| crystal | symmetry | case | method | result | experiment |
|---|---|---|---|---|---|
| SmPd2Al3 | P6/mmm | - | BEEF-vdW | longitudinal sound velocity 5.30 km/s; shear sound velocity 2.98 km/s; Debye temperature T_D 374 K | - |
| CsOH (caesium hydroxide) | Cmc2_1 | - | r2SCAN | formation energy per atom -1.39 eV atom⁻¹ | CsOH (Cmcm): formation enthalpy = -100.3 kcal/mol (298 K) |
| Li2In2GeS6 | Cc | - | BLYP | calculated direct gap E_g^dir 1.91 eV | band gap = 3.45 eV |
| rock-salt EuTe | Fm-3m | - | optB86b-vdW | ω_TO(Γ) 120 1/cm | zone-centre TO phonon = 102.3 cm⁻¹ (IR measurements) |
| TmZn | Pm-3m | - | PBE+D3 | elastic constant C33 102 GPa; elastic constant C44 52.7 GPa; elastic constant C66 52.7 GPa | C44 = 52.2 GPa (300 K) |
| 2-manganese tetraphosphide | - | - | PBE+U | m_spin(Mn) 4.26 μ_B | - |
| Ta (elemental tantalum) | Im-3m | - | BLYP | elastic constant C33 242 GPa; elastic constant C44 54.4 GPa; elastic constant C66 54.4 GPa | C44 = 82 GPa (single crystal, 300 K) |
| columbite-type nickel(II) niobate | - | - | r2SCAN+D4 | m_spin(Ni) 1.65 μ_B | - |
| alpha-PdSn2 | - | - | LDA | unit cell dimension a 6.430 Å; c-axis length 24.179 Å | a = 6.491, c = 24.353 Å (diffraction) |
| Bi2CdS4 | C2/m | - | PBE | calculated direct gap E_g^dir 1.56 eV | - |
| monoclinic gallium sesquiselenide | - | - | HSE06 | calculated band-gap energy 2.10 eV | band gap = 2.04 eV (β, 77 K, indirect, electroabsorption) |
| CaAlSiN3 (calcium aluminum silicon nitride) | Cc | at the r2SCAN geometry | CAM-B3LYP | calculated direct gap E_g^dir 7.88 eV | CaAlSiN3 (orthorhombic, Cmc21): band gap = 4.91 eV |